Crystal  Space group  Case  lab value  Method  Result
Cu$_3$K$_2$O$_2$Cl  R-3m, #166  -  -  r²SCAN+rVV10  bulk modulus B$_0$ 31 GPa
Cu3Ta7O19  P-1  temperature: 300  -  Boltzmann equation in the hybrid HSE06  average lattice thermal conductivity at 300 K (HSE06) 3.37 W/m·K; lattice contribution to the thermal conductivity at 300 K, minimized over direction (Boltzmann equation, HSE06 hybrid functional) 2.72 W/m·K; max/min LTC anisotropy at 300 K (DFT-HSE06 + BTE) 1.50; HSE06 average phonon linewidth-to-frequency ratio at 300 K 2.8 %; wave-like tunneling fraction of κ$_L$ at 300 K from the Boltzmann transport equation with HSE06 22.58 %
Mo$_2$Hf$_2$KRbCs$_2$N$_8$  P2$_1$, #4  -  -  HSE06 hybrid DFT  formation energy -0.76 eV/atom
W$_3$Nb  Fm-3m, #225  (110) surface plane  -  r2SCAN meta-GGA  surface energy σ 3.27 J/m2
TlSe-type thallium indium diselenide  -  -  -  r2SCAN meta-GGA  electronic contribution to the dielectric constant from r2SCAN 8.44
Hf$_2$NiS$_4$  C2/m, #12  -  -  Boltzmann transport at a constant relaxation time (r²SCAN's bands fitted to HSE06's, with spin-orbit coupling)  S (undoped, T = 300 K) -20 μV K⁻¹; conductivity effective mass at an electron concentration of 10²⁰ cm⁻³ and 300 K 0.29 mₑ; CRTA Seebeck coefficient α at an n-type carrier density of 10²⁰ cm⁻³ and 300 K -26 μV K⁻¹; p-type conductivity mass at 300 K and a doping level of 10²⁰ cm⁻³ 0.30 mₑ; Seebeck coefficient at 300 K and a hole concentration of 10²⁰ cm⁻³ in the constant relaxation time approximation -9 μV K⁻¹; n-type Fermi surface complexity factor N$_v$*K* at 10²⁰ cm⁻³ and 300 K 8.6
NZP-type BaZr$_4$P$_6$O$_{24}$  -  -  -  HSE06 hybrid DFT  theoretical smallest direct band-gap energy E$_g$,dir 6.46 eV
Ga$_2$Mg$_2$SeS$_4$  P-3m1, #164  bands: hse06, direction: fastest, kelvin: 600, field: 100, length: 50  -  ensemble Monte Carlo (on r²SCAN's valleys corrected by HSE06)  longitudinal electron mobility (∥ E, Monte Carlo, 600 K) 130 cm²/Vs
carbon tetrafluoride  I-43m, #217  (310) surface plane  -  r²SCAN+rVV10  IP 10.84 eV
Cs$_3$Hf$_3$Ge$_3$TaO$_{16}$  R3m, #160  (10-11) surface plane  -  r2SCAN meta-GGA  surface energy σ 0.70 J/m2
SrBaTe$_2$  R-3m, #166  -  -  r2SCAN meta-GGA  formation energy -2.07 eV/atom
GeSi$_7$C$_8$  Pmm2, #25  carriers: both  -  PBEsol, with the gap widened to HSE06's  optical dielectric constant ε$_∞$ with the gap opened to match HSE06 6.5; static dielectric constant with the band gap corrected to the HSE06 value 9.8
ScLaTe$_2$  R-3m, #166  -  -  r2SCAN meta-GGA  CIELAB a* − b* 28
Nb$_2$Ti$_2$LaLi$_3$O$_{12}$  R3, #146  -  -  HSE06 hybrid DFT  theoretical electronic band gap 4.06 eV
indium(III) selenide  P-3m1, #164  -  In2Se3 (alpha, 3R rhombohedral, R3m): band gap 1.42 eV (single crystal, UV-vis absorption)  HSE06 with spin-orbit coupling  theoretical electronic band gap 0.60 eV
MoAlO$_4$  C2/m, #12  temperature: 300  -  r2SCAN meta-GGA  lattice contribution to the thermal conductivity at 300 K, maximized over direction (Boltzmann equation, r2SCAN functional) 35.68 W/m·K; average LTC at 300 K excluding isotope scattering, from r2SCAN Boltzmann transport calculations 26.96 W/m·K; relative weight of four-phonon processes in the scattering of heat-conducting phonons at 300 K (r2SCAN Boltzmann transport) 2.8 %; mean free path above which phonons carry half of the heat at 300 K (Boltzmann transport, r²SCAN) 41.2 nm; phononic thermal conductivity κ$_{ph}$ parallel to the crystallographic a axis at 300 K from the BTE at the r2SCAN level 20.80 W/m·K; phonon thermal conductivity along b at 300 K from r²SCAN Boltzmann transport calculations 35.68 W/m·K